Computed values

[GFN1-xTB (tight binding)] Co3PdSi8 [C2/m, monoclinic]: volume = 14.4 Å³/atom
[PET-MAD-S 1.6 (machine-learned potential)] Ge4SSeTe2 [Pmm2, orthorhombic]: volume = 25.0 Å³/atom
[PET-OMat-S (machine-learned potential)] CoNiSi4 [P4/mmm, tetragonal]: volume = 12.9 Å³/atom
[PET-MAD-S 1.6 (machine-learned potential)] Al5P4As [Imm2, orthorhombic], -2% uniaxial strain along [100]: volume = 20.8 Å³/atom
[r²SCAN+D3(BJ)-ATM] MgHfSi2O7 [C2, monoclinic], +1.2% biaxial strain in the (010) plane: volume = 11.5 Å³/atom
[PBE+D3(BJ)] TlGaSeTe [R3m]: volume = 30.0 Å³/atom
[PBE+D3(BJ)] WMo2NbTe8 [Pm]: volume = 24.2 Å³/atom
[LDA] WMoO4 [P-6m2, hexagonal], +0.5% uniaxial strain along [1-100]: volume = 10.8 Å³/atom
[PBEsol] low cristobalite (SiO2): volume = 14.9 Å³/atom; vs observed: volume = 14.27 Å³/atom (296 K, diffraction)
[SevenNet-l3i5 (machine-learned potential)] RuNiAl3 [I4mm, tetragonal], +1% biaxial strain in the (110) plane: volume = 13.5 Å³/atom
[PBEsol] TiSnSe4 [Imma, orthorhombic]: volume = 24.1 Å³/atom
[optB88-vdW] Cs4TlNbBr12 [R-3m, rhombohedral]: volume = 35.8 Å³/atom